First-principles data

Sr3MnAsF5 (R3m); r2SCAN, by a search for non-collinear orders; total magnetic moment allowing for noncollinear order 0.00 μB per formula unit
NbBO4 (I41/a); r2SCAN; V/N 8.2 Å^3/atom; vs experimental value: NbBO4 (I41/amd): volume 8.81 Å³/atom (diffraction)